{"compound": "δ-GaSe", "observed": "GaSe (P63mc): band gap 2.3 eV (film, 3 layers, 77 K, scanning tunnelling spectroscopy)", "method": "HSE06", "calculated band gap [eV]": 1.87}